1. Pd$_3$Sn (No. 225): PET-MAD-S 1.6 (machine-learned potential) formation enthalpy -0.46 eV/atom
2. Ti$_2$CuAl$_4$ (No. 166): DFT (PBEsol) formation enthalpy -0.11 eV/atom
3. Ga$_2$GeTe (No. 31): DFT (r2SCAN) formation enthalpy -0.20 eV/atom
4. Au$_2$Pb (No. 225): SCAN formation enthalpy 0.21 eV/atom; vs expt.: Au2Pb (Fd-3m): formation enthalpy = -9.3 kJ/mol (298 K, drop solution calorimetry in liquid lead)
5. trigonal YLuAl₂O₆ (P3̄m1): DFT (r2SCAN) formation enthalpy -3.58 eV/atom
6. PbMg$_2$As$_2$O$_8$ (No. 148): LAK (remark: doubtful: it includes the strain energy of another functional's geometry) formation enthalpy -2.06 eV/atom
7. Zr$_2$IrNi$_3$Si$_4$ (No. 115): DFT (r2SCAN) formation enthalpy -0.89 eV/atom
8. NaSrSnNbO$_6$ (No. 216): MACE-MPA-0 (machine-learned potential) formation enthalpy -2.46 eV/atom
9. Y$_3$Sc$_3$P$_2$As$_3$Sb (No. 8): OFR2 (remark: doubtful: it includes the strain energy of another functional's geometry) formation enthalpy -1.51 eV/atom
10. MgBeCd$_4$S$_6$ (No. 8): PET-MAD-S 1.6 (machine-learned potential) formation enthalpy -1.03 eV/atom
11. AuInS$_2$ (No. 122): DFT (PBEsol) formation enthalpy -0.30 eV/atom
12. Li3NbS2Se2 (Cc), Cc order with 67% unlike pairs: MACE-MPA-0+D3(BJ) (machine-learned potential) formation enthalpy -1.05 eV/atom